Simulation summary

formula; symmetry; case; theory; result; experimental value
ordered In₀.₇₅Ga₀.₂₅P; Amm2; +1.5% (001) biaxial strain; PBEsol; calculated minimum direct energy gap 0.455 eV; In0.75Ga0.25P (P63mc): band gap = 1.6 eV (nanostructure, 10 K, photoluminescence assigned to band-to-band emission)
chalcopyrite AgInSe2; I-42d; +1.6% uniaxial strain along [001]; B1WC; "calculated minimum direct energy gap 0.862 eV; median ħω of optical transitions 4.918 eV"; unstrained AgInSe2 (I-42d): band gap = 1.2 eV (powder, optical band gap)
C16H11BrO; P1; -; PBEsol0; calculated minimum direct energy gap 3.828 eV; -
ordered Na₀.₇₅Li₀.₂₅O; Amm2; -; HSE12s; calculated minimum direct energy gap 4.613 eV; -
AuAl₃In₂Se₈; P-4; keeping the AgAl₃In₂Se₈ lattice; HSE12; "calculated minimum direct energy gap 1.982 eV; median ħω of optical transitions 6.455 eV"; -
Mg2Cd5S5Se2; R3m; -; HISS; calculated minimum direct energy gap 1.784 eV; -
Ga₅AlP₂Sb₄; C2; -2.4% (001) biaxial strain; r²SCAN; calculated minimum direct energy gap 0.863 eV; -
MgPb₃S₂SeTe; I4mm; uniaxially strained by +0.8% along [110]; r²SCAN; calculated minimum direct energy gap 0.967 eV; -
ordered AlAs₀.₈Sb₀.₂; I-4; -; LDA; calculated minimum direct energy gap 1.624 eV; -
C₁₄H₁₆Cl₂N₂O₆; P-1; (100) in-plane biaxial strain of +2.4%, no out-of-plane cell relaxation; rev-vdW-DF2; calculated minimum direct energy gap 1.476 eV; -
CuAlTe2; I-42d; +0.8% uniaxial strain along [100]; HSE06; "calculated minimum direct energy gap 2.188 eV; ΔE vs. the undeformed cell 0.212 meV/atom; uniaxial stress σ (positive in tension) 0.328 GPa"; unstrained CuAlTe2 (I-42d): band gap = 2.06 eV
Na₂ZnSnCl₆; R3; keeping the Na₂CdSnCl₆ lattice; GW (G₀W₀@HSE06); calculated minimum direct energy gap 5.367 eV; -
Li₃LaSb₂; P-3m1; -; HSE06; calculated minimum direct energy gap 1.073 eV; -
BaInAlO4; I4mm; -; HSE06; calculated minimum direct energy gap 2.985 eV; -
BaCaGeS4; P21/m; -; WC+SOC; calculated minimum direct energy gap 2.503 eV; -
orthorhombic antiperovskite Ca₃SiO; Pnma; -; PBE0; calculated minimum direct energy gap 1.228 eV; band gap = 0.87 eV (powder, diffuse reflectance)
BaNa₂GeSSe₃; Cm; (001) in-plane biaxial strain of +2%, no out-of-plane cell relaxation; DD-RSH-CAM; calculated minimum direct energy gap 3.496 eV; -
SbSe₂; C2/m; -; HSE06+D3; calculated minimum direct energy gap 1.365 eV; -
rhombohedral perovskite BiAlO₃; -; (10-10) in-plane biaxial strain of +2%, no out-of-plane cell relaxation; mBJ; calculated minimum direct energy gap 4.147 eV; -
In₂GaAlAs₄; R3m; -; HSE03; calculated minimum direct energy gap 0.610 eV; -
InAl₃P₂As₂; Cmm2; keeping the GaAl₃P₂As₂ lattice; r²SCAN; calculated minimum direct energy gap 1.612 eV; -
ordered RuSi₀.₅Ge₀.₅; P2₁; -; r²SCAN; calculated minimum direct energy gap 0.330 eV; RuSi0.5Ge0.5 (alloy, P213): band gap = 0.2 eV (electrical transport)
chalcopyrite CuAlS2; I-42d; +6.75% shear strain between [100] and [001]; sX-LDA; calculated minimum direct energy gap 3.073 eV; unstrained CuAlS2 (chalcopyrite, I-42d): band gap = 3.5 eV
HfOBr₂; R3m; under 0.5 GPa pressure; HSE06+D3; calculated minimum direct energy gap 3.478 eV; -